DFT results

Q: What does GW (G₀W₀@LDA) give for orthorhombic SnSiO4 (#65) (-3% biaxial strain in the (100) plane)?
A: The calculated E_g is 4.9 eV.

Q: What does WC give for orthorhombic BaTiO3 (#38)?
A: The calculated E_g is 2.1 eV.
Experimentally, BaTiO3 (P4mm) has a band gap of 3.2 eV (undoped).

Task: estimate the PBE0@PBE result for trigonal GeSi5C6 (#156) (on the lattice of SnSi5C6).
Answer: calculated E_g 3.3 eV

Q: What does vdW-DF-C09 give for monoclinic B2NAs (#12) (-1% biaxial strain in the (001) plane)?
A: The calculated E_g is 0.0 eV.

Task: estimate the GGA-PBE result for monoclinic HgCdS2 (#8).
Answer: calculated E_g 0.2 eV

Task: estimate the mBJ result for orthorhombic Sn3GeO8 (#47).
Answer: calculated E_g 2.5 eV

Task: estimate the r2SCAN+SOC result for hexagonal HfZr (#187) (at 3 GPa).
Answer: calculated E_g 0.0 eV

Q: What does GGA-PBEsol give for Sr2MgWO6 (Fm-3m)?
A: The calculated E_g is 2.9 eV.
As measured, Sr2MgWO6 (I4/m) has an optical gap of 3.6 eV (onset of absorption, approximate).

Q: What does PBE+D3(BJ) give for monoclinic HfSnS4 (#10) (-1.5% biaxial strain in the (100) plane) (remark: doubtful: the gap is so narrow that the bands may be crossed or inverted)?
A: The calculated E_g is 0.1 eV.

Q: What does rSCAN give for SrYPt4C4 (F222)?
A: The calculated E_g is 0.0 eV.

Q: What does GGA-PBE give for cubic PbZrO3 (#221) (at 4 GPa)?
A: The calculated E_g is 2.4 eV.

Task: estimate the GGA-PBE result for Ba2HfO4 (I4/mmm) (-1% uniaxial strain along [001]).
Answer: calculated E_g 3.5 eV

Task: estimate the HSE06@PBE result for β-SbO2 (#15) (+3% uniaxial strain along [100], other dimensions held).
Answer: calculated E_g 3.2 eV
When unstrained SbO2 (phase not stated) is measured, the optical gap is 2.95 eV (UV spectroscopy).

Task: estimate the HSE result for trigonal Ga2TeSe (#164) (-2.4% uniaxial strain along [0001]).
Answer: calculated E_g 0.9 eV
When GaTe0.5Se0.5 (alloy, monoclinic, C2/m) is measured, the band gap is 1.8 eV (nanostructure, photoluminescence).

Task: estimate the GW (G₀W₀@PBE) result for h-BN (#194) (-1.2% biaxial strain in the (0001) plane).
Answer: calculated E_g 5.3 eV
Experimentally, unstrained BN (hexagonal, P63/mmc) has a band gap of 6.4 eV (approximate).

Q: What does HSEsol give for orthorhombic SnHfO4 (#65)?
A: The calculated E_g is 4.0 eV.